Simulation summary

[GW (G0W0 from PBE)] wurtzite GaP (space group P63mc), -1% uniaxial strain along [11-20]: computed band gap = 2.03 eV [lab value: GaP (P63mc): band gap = 2.19 eV (nanostructure, film, 10 K, photoluminescence excitation)]